Calculated properties

Ba$_{31}$CaTi$_{7}$SiN$_{32}$ (No. 1) / r2SCANh / formation energy: -1.00 eV per atom
La$_{9}$Si$_{6}$O$_{26}$ (No. 143) / r²SCAN (remark: the magnetic order is undecided) / largest site-resolved magnetic moment: 0.65 Bohr magnetons / J$_{s}$: 0.02 T / energy of the lowest non-ferromagnetic order relative to the ferromagnetic state: 0.0 meV per magnetic atom
Cu3Au-type ScPt$_{3}$ / MS2 / volume: 15.4 Å3/atom [experiment: volume 15.50 Å³/atom (diffraction)]
GaAl$_{6}$Sb$_{7}$ (No. 146) / r2SCAN+rVV10 / compression modulus: 57 GPa
Ta$_{5}$SbSe$_{3}$ (No. 8) / r2SCAN+rVV10 / modulus of rigidity: 70 GPa / Young's modulus: 179 GPa
Zr$_{4}$Pd$_{3}$CuSn$_{4}$ (No. 215) / r²SCAN / magnetization M: 0.00 μ_B/atom
LuNi$_{3}$Rh$_{3}$As$_{4}$ (No. 187) / r²SCAN / compression modulus: 179 GPa
Y$_{8}$Si$_{5}$ (No. 140) / r²SCAN / density: 4.50 g/cc / decomposition energy ΔE$_{d}$ (compound minus competing phases): 53 meV atom⁻¹ / cohesive energy: 5.07 eV per atom / DOS(E$_{F}$): 0.82 per eV per atom
ScTaGe (Pnma) / r²SCAN (remark: the magnetic order is undecided) / largest site-resolved magnetic moment: 0.16 Bohr magnetons / J$_{s}$: 0.10 T / absolute value of the spin polarization at E$_{F}$: 20 % / energy of the lowest non-ferromagnetic order relative to the ferromagnetic state: 3 meV per magnetic atom
Hf$_{2}$W$_{2}$AlC$_{3}$ (No. 194), neutral aluminum-site vacancy (VAl), Al-rich / r²SCAN / E$_{f}$: 2.01 eV
Co2SeS3 (R-3) / r²SCAN / volume: 14.9 Å3/atom
Ag$_{31}$Au(SO$_{4}$)$_{8}$Te$_{8}$ (No. 146) / r2SCANh / calculated band-gap energy: 1.66 eV
Ba$_{2}$CoNbO$_{6}$ (No. 139), neutral oxygen-site vacancy (VO), O-rich / r²SCAN / E$_{f}$: 2.07 eV
Mn$_{3}$PdO$_{8}$·4H$_{2}$O (No. 2) / r2SCAN+rVV10 / compression modulus: 38 GPa
BiRhO$_{3}$ (No. 63), (010) surface / r²SCAN / surface formation energy: 0.92 J/m²
wurtzite-derived Mg2SbN3 (Cmc21), (100) surface / r2SCAN+rVV10 / IP: 5.07 eV
LiPtZn$_{2}$ (No. 225) / r2SCAN+rVV10 / modulus of rigidity: 34 GPa / Young's modulus: 94 GPa
TiNi$_{2}$Cu (No. 139), (112) surface, no spin / r²SCAN / surface formation energy: 2.22 J/m²
SiSbAs (No. 55) / r²SCAN / volume: 27.6 Å3/atom
ZrIrPt2 (P4/mmm) / PBEsol / density: 17.86 g/cc / decomposition energy ΔE$_{d}$ (compound minus competing phases): 22 meV atom⁻¹ / DOS(E$_{F}$): 0.68 per eV per atom
HfPt$_{5}$Ge (No. 123) / r²SCAN / density: 17.88 g/cc / decomposition energy ΔE$_{d}$ (compound minus competing phases): -41 meV atom⁻¹ / cohesive energy: 6.42 eV per atom / DOS(E$_{F}$): 0.12 per eV per atom
Mg$_{7}$MnO$_{8}$ (No. 225) / r2SCAN+U / largest site-resolved magnetic moment: 4.21 Bohr magnetons / J$_{s}$: 0.00 T / energy of the lowest non-ferromagnetic order relative to the ferromagnetic state: -3 meV per magnetic atom
Zr$_{8}$O$_{3}$N$_{6}$ (No. 166), (0001) surface / r²SCAN / surface formation energy: 0.10 J/m²
bismuth titanate (No. 220) / r²SCAN / density: 6.19 g/cc / decomposition energy ΔE$_{d}$ (compound minus competing phases): 34 meV atom⁻¹ / cohesive energy: 5.27 eV per atom [experiment: Bi4Ti3O12 (orthorhombic, Aea2): density 7.85 g/cm³]